Calculated properties

| crystal | symmetry | case | functional | remark | bulk modulus B [GPa] | experiment |
|---|---|---|---|---|---|---|
| ordered SrZn2.5Cd2.5 | P-6m2 | - | PET-OMat-S (machine-learned potential) | - | 43 | - |
| LiAsSe2 | Cc | - | PET-MAD-S 1.6 (machine-learned potential) | doubtful: the cell is unstable against strain in DFT | 20 | - |
| In2GaAlO6 | P-6m2 | - | LDA | - | 207 | - |
| L12 Ni3Fe | - | - | GGA-PBEsol | - | 223 | - |
| WHfCAl | R3m | - | GGA-PBE | - | 166 | - |
| AuAlGa | F-43m | - | MACE-MPA-0 (machine-learned potential) | - | 87 | - |
| chalcopyrite AgGaS2 | I-42d | - | PET-MAD-S 1.6 (machine-learned potential) | - | 62 | bulk modulus = 66.8 GPa |
| HfScB2 | Pmc21 | - | PET-MAD-S 1.6 (machine-learned potential) | - | 109 | - |
| Cd4SnSiO8 | F-43m | - | SevenNet-0+D3(BJ) (machine-learned potential) | - | 136 | - |
| Cu7Co | Pmmm | - | EAM (force field) | - | 134 | - |
| Mg4OsN4 | P-43m | - | PET-OMat-S (machine-learned potential) | - | 128 | - |
| VSiC2 | Pm | - | PET-OMat-S (machine-learned potential) | - | 192 | - |
| MgO | P42/mnm | - | r²SCAN | - | 117 | MgO (Fm-3m): bulk modulus = 162.2 GPa (298 K, isothermal) |
| rhombohedral Sb2Se3 | - | - | PET-OMat-S+D3(BJ) (machine-learned potential) | - | 40 | Sb2Se3 (Pnma): bulk modulus = 30 GPa (powder, pressure-volume equation of state) |
| LiGaTe2 | R3m | - | MACE-MPA-0 (machine-learned potential) | - | 27 | - |
| La2CuGa | P4/mmm | - | MACE-MPA-0 (machine-learned potential) | - | 48 | - |
| rock-salt GaAs | - | cell parameters taken from AlAs | GGA-PBEsol | - | 101 | unstrained GaAs (cubic, F-43m): bulk modulus = 75 GPa |
| AlSc2N3 | P-3m1 | - | r²SCAN | - | 228 | - |
| NbAs | P-6m2 | - | PBE+D3(BJ)-ATM | - | 172 | NbAs (tetragonal, I41md): bulk modulus = 179.6 GPa (powder, 300 K, high-pressure XRD) |
| InGaS3 | R32 | - | MACE-MPA-0 (machine-learned potential) | - | 80 | - |
| LuNiP | F-43m | - | PET-OMat-S+D3(BJ) (machine-learned potential) | - | 139 | - |
| ordered In0.5Ga0.5Se | P-3m1 | - | PET-OMat-S+D3(BJ) (machine-learned potential) | - | 30 | - |
| NbCo2Al | P4/mmm | - | SevenNet-0 (machine-learned potential) | - | 223 | - |
| BiSb3Se3Te3 | R3m | - | PET-OMAD-S+D3(BJ) (machine-learned potential) | - | 48 | - |